Calculated properties

Calculations on CdMg<sub>2</sub>Te<sub>3</sub> in No. 36 with HSE06 yield a calculated smallest direct gap of 2.64 eV and a calculated SOC-corrected band gap of 2.37 eV.
With r2SCANh, we obtain for Zn8Ta7O24(NSO3) in P1 a calculated smallest direct gap of 4.65 eV, a density ρ of 6.91 g cm⁻³ and an energy above the convex hull of competing phases of 77 meV per atom.
With HSE06, we obtain for MgCu<sub>2</sub>SiSe<sub>2</sub>S<sub>2</sub> in No. 5 a calculated smallest direct gap of 2.49 eV.
Calculations on ordered SnTe<sub>0.5</sub>Se<sub>0.5</sub> in No. 26 with HSE06 yield a calculated smallest direct gap of 1.12 eV.
Calculations on ZnRb<sub>2</sub>SiSe<sub>4</sub> in No. 121 with HSE06 yield a calculated smallest direct gap of 3.67 eV.
In the lab, CuBiS2 (Pnma) shows a band gap of 1.65 eV (approximate value). With HSE06, we obtain for CuBiS<sub>2</sub> in No. 156 a calculated smallest direct gap of 1.04 eV and a calculated SOC-corrected band gap of 0.47 eV.
Calculations on BaGe<sub>3</sub>O<sub>7</sub> in No. 4 with HSE06 yield a calculated smallest direct gap of 5.05 eV, a calculated SOC-corrected band gap of 5.05 eV, a density ρ of 4.26 g cm⁻³ and an energy above the convex hull of competing phases of 62 meV per atom.
Calculations on Ti<sub>2</sub>BaNa<sub>4</sub>Si<sub>10</sub>B<sub>2</sub>O<sub>30</sub> in No. 2 with HSE06 yield a calculated smallest direct gap of 5.42 eV.
Calculations on Sb<sub>2</sub>AsS<sub>2</sub> in No. 12 with HSE06 yield a calculated smallest direct gap of 0.88 eV and a calculated SOC-corrected band gap of 0.63 eV.
Calculations on Cu<sub>2</sub>La<sub>2</sub>O<sub>5</sub> in No. 55 with r2SCAN+U yield a calculated smallest direct gap of 1.79 eV and a calculated SOC-corrected band gap of 1.57 eV.
With HSE06, we obtain for NaY2OF5 in P3m1 a calculated smallest direct gap of 7.71 eV.
With HSE06, we obtain for Sr6Ce2O9 in C2/m a calculated smallest direct gap of 1.89 eV.
Calculations on Ca3YbLu2Nb2O12 in P1 with r²SCAN yield a calculated smallest direct gap of 0.37 eV.
In experiments on Ba3In2O6 (tetragonal, I4/mmm), the band gap is 2.8 eV (powder). With HSE06, we obtain for Ba3In2O6 in R-3c a calculated smallest direct gap of 4.27 eV and a calculated SOC-corrected band gap of 3.98 eV.
Experiment gives SnSe (orthorhombic layered Pmcn, Pnma) a smallest direct gap of 1.05 eV (300 K, polarised white-light reflection/transmission). With HSE06, we obtain for beta-SnSe in Cmcm a calculated smallest direct gap of 0.72 eV.
Calculations on AcAs in No. 225 (spin polarisation off) with r²SCAN yield a calculated smallest direct gap of 0.57 eV.